## triclinic ordered Sn₀.₀₆₂₅Ge₀.₆₈₇₅Si₀.₂₅ (#1)
DFT (r2SCAN) results
computed maximum gap around the Fermi energy: 0.248 eV
computed electronic gap between occupied and empty levels: 0.248 eV

## tetragonal Ta₃Pt₄ intermetallic (#139), (110) facet, 11.9 Å film
DFT (r2SCAN) results
mean nearest-neighbour distance: 2.651 Å
geometric slab thickness excluding atomic radii: 9.549 Å
shortest interatomic distance: 2.593 Å

## trigonal Mg₁₄AlSn intermetallic (#149), neutral Mg monovacancy (next to 1 Al, 10 Mg and 1 Sn), 48-atom cell, from the pure elements
optB88-vdW results
remark: doubtful: it includes the strain energy of another functional's geometry
formation energy: 0.51 eV

## tetragonal iron gallium germanide (Fe₁₅GaGe₄) (#123)
r²SCAN+rVV10 results
remark: doubtful: it includes the strain energy of another functional's geometry
formation enthalpy: -0.10 eV atom⁻¹

## tetragonal PtZn₈ intermetallic (#139)
r²SCAN+D3(BJ)+SOC results
near-Fermi-level density of states (DOS, window half-width ≈ 0.4 eV): 0.243 states/eV per atom

## monoclinic La₃Y₅Bi₄As₂Te₂ (#8)
optB88-vdW results
remark: doubtful: it includes the strain energy of another functional's geometry
ΔH_mix relative to La₄Bi₂AsTe (P2/m) and Y₄Bi₂AsTe (P2/m): 22.83 meV/atom

## Nb2TaMo3W3 (Cm)
r²SCAN-L results
remark: doubtful: it includes the strain energy of another functional's geometry
formation enthalpy: -0.08 eV atom⁻¹

## rhombohedral barium manganese cobalt oxide (Ba₃Mn₂CoO₉) (#160), neutral antisite Co on the Mn sublattice (site 2 of 2), 30-atom cell
DFT-PBEsol results
remark: doubtful
near-Fermi-level density of states (DOS, window half-width ≈ 0.4 eV): 0.434 states/eV per atom
spin polarization near E_F: 27.52 %
net spin magnetization integrated over the cell: 1.75 Bohr magnetons
maximum local spin moment: 2.267 Bohr magnetons

## orthorhombic Ta₅W intermetallic (#65), (100) facet, 13.8 Å film
HISS results
near-Fermi-level density of states (DOS, window half-width ≈ 0.2 eV): 0.943 states/eV per atom

## orthorhombic Ti₃Ir intermetallic (#71), neutral Ti monovacancy (site 1 of 2), 36-atom cell, Ti-rich
DFT (r2SCAN) results
formation energy: 3.48 eV

## NiTa2O6 (P42/mnm)
DD-RSH-CAM results
computed maximum gap around the Fermi energy: 4.919 eV
computed electronic gap between occupied and empty levels: 4.919 eV
maximum local spin moment: 1.828 Bohr magnetons
experiment: ordered moment 1.93 μB (for Ni, at 2 K, by neutron diffraction, on a powder)

## rhombohedral Pd₆AuSn₁₂ intermetallic (#148)
r²SCAN+rVV10 results
remark: doubtful
near-Fermi-level density of states (DOS, window half-width ≈ 0.4 eV): 0.459 states/eV per atom

## rhombohedral titanium chromium carbide (TiCrC) (#160), neutral Cr monovacancy, 36-atom cell
DFT (r2SCAN) results
average outward breathing displacement of the defect's nearest neighbours: -0.042 Å
maximum host-atom displacement: 0.282 Å

## monoclinic Ga₃AlP₂Sb₂ (#5), Te replacing P, 1 in 8
r²SCAN-L results
remark: doubtful: it includes the strain energy of another functional's geometry
ΔE_sub: 1.19 eV

## tetragonal Fe₂PdNi₂ intermetallic (#127)
DFT-PBEsol results
net magnetization: 1.47 Bohr magnetons per atom

## orthorhombic AuCu₅ intermetallic (#65), (100) facet, 7.3 Å film
DFT-PBEsol results
remark: doubtful: the k-mesh, or the interpolation on it, may be too coarse
near-Fermi-level density of states (DOS, window half-width ≈ 0.2 eV): 0.430 states/eV per atom